DFT results

Task: estimate the HSE result for lutetium oxycarbonate (Lu2O2(CO3)) (Cmcm, no. 63).
Answer: computed band gap 6.29 eV

Q: What does r²SCAN give for Hg3AsS4Br (P63mc, no. 186)?
A: The computed band gap is 1.80 eV.
As measured, it has an optical gap of 2.43 eV (taken as an indirect gap, at room temperature, from a Tauc plot of absorption, on a single crystal).

Q: What does HSE give for BeSiAsP (I212121)?
A: The computed band gap is 1.52 eV.

Q: What does HSE give for KLiGeCl4 (P21/m, no. 11)?
A: The computed band gap is 4.21 eV.

Q: What does HSE give for Rb3KCaCl6 (R-3c, no. 167)?
A: The computed band gap is 6.57 eV.

Q: What does HSE give for In3HfF9 (Cc)?
A: The computed band gap is 2.99 eV.

Task: estimate the r²SCAN result for Lu6NpO12 (R-3, no. 148).
Answer: computed band gap 2.23 eV

Task: estimate the r²SCAN result for Zr2Ru6B (Fm-3m, no. 225).
Answer: computed band gap 0.00 eV

Task: estimate the r²SCAN result for MnCoPtZn (F-43m, no. 216).
Answer: computed band gap 0.00 eV

Task: estimate the HSE result for K4BiNp3S8 (R-3m, no. 166).
Answer: computed band gap 1.62 eV

Q: What does HSE give for La2Pd3Ge4Si (P-4m2)?
A: The computed band gap is 0.00 eV.

Q: What does HSE give for titania (TiO2) (C2/m, no. 12)?
A: The computed band gap is 3.80 eV.
Measurements on TiO2 (phase not stated) find a band gap of 3.2 eV.

Q: What does HSE give for Ba3Se4I2 (C2/c, no. 15)?
A: The computed band gap is 2.53 eV.

Task: estimate the r²SCAN result for AuAs (P42/mmc, no. 131).
Answer: computed band gap 0.00 eV

Q: What does HSE give for Cs3Na2NpCl9 (P-3m1, no. 164)?
A: The computed band gap is 2.58 eV.

Q: What does HSE give for BaBiAtO6 (P312)?
A: The computed band gap is 2.92 eV.

Q: What does r²SCAN give for Sc3MgPt2 (P4/mmm, no. 123)?
A: The computed band gap is 0.00 eV.

Task: estimate the r2SCAN+rVV10 result for KTl2PrI6 (R3, no. 146) (remark: 4f levels left out).
Answer: computed band gap 3.20 eV

Task: estimate the r²SCAN result for TlSr2AtO6 (R3, no. 146).
Answer: computed band gap 1.18 eV

Task: estimate the HSE result for Cs2GeP4O13 (P-1, no. 2).
Answer: computed band gap 6.53 eV

Q: What does HSE give for C8H10N2O2 (P21)?
A: The computed band gap is 4.95 eV.

Task: estimate the HSE result for CuMg14NiO16 (P4/mmm, no. 123).
Answer: computed band gap 3.02 eV

Task: estimate the r²SCAN result for CrPtGa (Cm, no. 8).
Answer: computed band gap 0.00 eV

Task: estimate the HSE result for CaPdF6 (R-3m, no. 166).
Answer: computed band gap 4.15 eV